Simulation summary

| Crystal | Space group | Case | Method | Result | experiment |
|---|---|---|---|---|---|
| Ti-Fe-Pd compound TiFePd2 | I4/mmm | - | SevenNet-l3i5 (machine-learned potential) | elastic stiffness c44 50.32 GPa; Poisson's ratio (Hill) 0.395; polycrystalline longitudinal sound velocity 5.405 km/s; vt (polycrystal) 2.253 km/s; θD^el 312.2 K | - |
| C17H10FN3O2 | P-1 | at p = 3 GPa | rVV10 | volume per atom 8.5 Å^3/atom | C17H10FN3O2 (P-1) at ambient pressure: volume 10.26 Å³/atom (293 K, diffraction) |